DFT results

- W$_2$NbTa in Pm, no. 6: PBEsol mean atomic volume 16.5 Å3/atom
- Sn4SeTe3 in C2/m: r2SCAN ΔH$_f$ -0.29 eV per atom
- Ru$_2$PbCaO$_6$ in I$\bar{4}$2m, no. 121, at the lattice parameters of SrPbRu$_2$O$_6$: PBE mean density of states in a window of roughly ±0.2 eV centred on E$_F$ 0.560 states/eV per atom, spin polarization P close to the Fermi level -41.92 %, highest spin moment of any atom 1.242 Bohr magnetons
- AlSc$_4$BN$_6$ in P3m1, no. 156: HSE03 calculated direct gap E$_g$,dir 3.075 eV
- GaAlO$_3$ in R32, no. 155: PBEsol (remark: without LO-TO splitting) top zone-centre optical mode 700 1/cm
- Al$_7$Ni in I4/mmm, no. 139, biaxially strained by +2.4% in the (001) plane: PBEsol lattice strain Δd/d$_0$ of the (001) planes -1.090 %
- In$_2$AgNaS$_4$ in C2/m, no. 12: PET-MAD-S 1.6+D3(BJ) (machine-learned potential) bulk modulus K 63 GPa
- RuCaO$_2$S in P4/mmm, no. 123: MACE-MPA-0 (machine-learned potential) minimum optical phonon frequency ω$_{min}$ at the Γ point (imaginary modes negative) -216.8 1/cm
- zirconium titanate (ZrTiO$_4$) in P2/c, no. 13: r2SCAN (remark: doubtful) harmonic mean of the directional hole effective masses 1.701 m_0
- Pb$_2$Cs$_2$I$_3$Br$_3$ in Pmm2, no. 25: LDA calculated direct gap E$_g$,dir 1.284 eV; vs measured: Pb2Cs2I3Br3 (alloy, Pnma): band gap = 2.17 eV (film, 295 K, optical absorption)
- manganese phosphorus triselenide (MnPSe$_3$) in C2/m, no. 12: rev-vdW-DF2 mean first-shell distance ⟨R⟩ for the Se site 2.240 Å
- Ga$_2$In$_6$Se$_5$S$_3$ in P3m1, no. 156: PBE+D3(BJ) calculated bandgap energy 0.46 eV
- tetragonal perovskite TaSrNO$_2$, ε$_{biax}$ = +2.4% in the (001) plane, all other strains zero: PBEsol average nearest-neighbor distance ⟨d$_{NN}$⟩ 2.173 Å, minimum first-shell coordination distance d$_{min}$ of Ta 2.050 Å, distance from tantalum to the furthest atom in its first coordination sphere 2.053 Å
- Zr$_3$CN in R$\bar{3}$, no. 148: PBEsol single-crystal elastic constant C33 348.6 GPa, single-crystal elastic constant C44 105.7 GPa, polycrystalline Poisson's ratio ν (Hill average) 0.286, isotropic aggregate V$_P$ 6.943 km s⁻¹, polycrystalline shear wave velocity 3.798 km s⁻¹, elastic-constant Debye temperature T$_D$ 516.2 K
- TiNbN2 in P4/mmm, +2% uniaxial strain along [100], other dimensions held: PBE mean density of states in a window of roughly ±0.2 eV centred on E$_F$ 0.486 states/eV per atom, average electron speed at the Fermi level 7.532 10⁵ m/s, applied uniaxial stress (σ > 0 for tension) 8.637 GPa
- HfWCSn in R3m, no. 160: PBEsol mean density of states in a window of roughly ±0.2 eV centred on E$_F$ 0.502 states/eV per atom, average electron speed at the Fermi level 4.832 10⁵ m/s
- AlScBN$_3$ in P3m1, no. 156: PBE calculated direct gap E$_g$,dir 2.314 eV
- PbFCl-type calcium hydride bromide, biaxially strained by -1% in the (001) plane: SevenNet-l3i5+D3(BJ) (machine-learned potential) (remark: without LO-TO splitting) top zone-centre optical mode 1179 1/cm
- GaMn$_3$Li$_2$O$_8$ in R$\bar{3}$m, no. 166, at a pressure of 8 GPa: PBEsol mean atomic volume 9.1 Å3/atom
- marcasite-type iron diselenide in Pnnm, no. 58: r2SCAN electron effective mass 1.48 m_0
- BiRuSc$_2$O$_6$ in R3, no. 146, biaxially strained by +0.75% in the (0001) plane: MACE-MPA-0 (machine-learned potential) energy difference ΔE with respect to the unstrained lattice 0.825 meV per atom, average of the two in-plane principal stresses (tension taken as positive) 1.382 GPa
- elpasolite CLLC in Fm$\bar{3}$m, no. 225, under +0.75% shear between [001] and [110]: r2SCAN energy difference ΔE with respect to the unstrained lattice 0.062 meV per atom, shear stress 0.085 GPa
- CdBaSb$_2$ in I4/mmm, no. 139: PBE mean atomic volume 33.0 Å3/atom
- Pt$_4$GeSi in P$\bar{6}$m2, no. 187: r2SCAN mean density of states in a window of roughly ±0.2 eV centred on E$_F$ 0.399 states/eV per atom